DFT-r2SCAN predicts that a (11-20)-oriented wurtzite InP surface (4.2 Å thick film) has an E_vac − E_VBM of 5.80 eV. Experiment gives InP (F-43m) an ionisation energy of 5.85 eV.
DFT-PBEsol predicts that the neutral point defect Liᵢ in Sc₂GaN₃ (space group #164) (24-atom supercell under -0.5% (0001) biaxial strain ({111} of the parent cubic lattice)) has a calculated max. energy gap near EF of 0.742 eV and a calculated E_gap (HOMO-LUMO) of 0.000 eV.
DFT-r2SCAN gives Ta₃GeSi₅ (space group #5) an electronic density of states near the Fermi level (within about 0.2 eV) of 0.344 states/eV per atom.
LAK predicts that a two-dimensional (2D) nanosheet of Bi₄Sb₂Te₉ has a conduction band minimum below the vacuum level of 3.99 eV.
DFT-PBEsol gives the (010) surface of V2SbTeS (space group P21/m) (11.6 Å film) an electronic density of states near the Fermi level (within about 0.2 eV) of 0.771 states/eV per atom.
DFT-PBEsol gives ordered Pt₂Si₀.₇₅Ge₀.₂₅ (space group #139) a heat of formation of -0.66 eV/atom.
DFT-PBE predicts that α-WB (space group I41/amd) has an electronic density of states near the Fermi level (within about 0.4 eV) of 0.303 states/eV per atom.
LAK gives P substituting for Se in rock-salt MgSe (space group Fm-3m) (1 in 27) a net μ_spin per cell of 1 μB and a maximum atom-resolved spin moment of 0.212 μB.
DFT-PBE predicts that GaBAs2 (space group P3m1) has an average volume per atom of 18.7 Å³ per atom.
PBE+D3 predicts that a thin film exposing the (110) face of CdGeAs₂ (ca. 8 Å thick, in the ordered crystal's own setting, outermost As sites occupied by Bi) has a conduction band minimum below the vacuum level of 3.91 eV.
PBE+SOC predicts that a thin film exposing the (110) face of RuZr (approx. thickness 11 Å, Mo instead of the outermost Ru) has a calculated band-gap energy of 0.00 eV.
DFT-PBEsol gives In₂Ga₃AlP₆ (space group #156) an a-axis lattice constant of 3.937 Å and a cell parameter along the c axis of 19.55 Å.
DFT-PBEsol gives a thin film exposing the (101) face of PtPd (~14 Å slab cut parallel to {111} of the cubic parent structure, with Au occupying the outermost Pt sites) an electronic density of states near the Fermi level (within about 0.2 eV) of 1.671 states/eV per atom.
PBE+D2 gives a two-dimensional (2D) nanosheet of rhombohedral MoS₂ (3 layers thick) (remark: doubtful) an E_vac − E_VBM of 5.17 eV. When MoS2 (2H monolayer, P63/mmc) is measured, the ionisation energy is 6.02 eV (monolayer, UPS).
DFT-r2SCAN gives K₂PO₃F (space group #62) a CBM effective mass of 0.53 m₀.
DFT-PBEsol gives a (100)-oriented rutile GeO₂ surface (space group #136) (13.3 Å thick film) an average nearest-neighbor distance of 1.864 Å, a film thickness (nucleus to nucleus) of 13.03 Å and a minimum distance between any two atoms of 1.823 Å.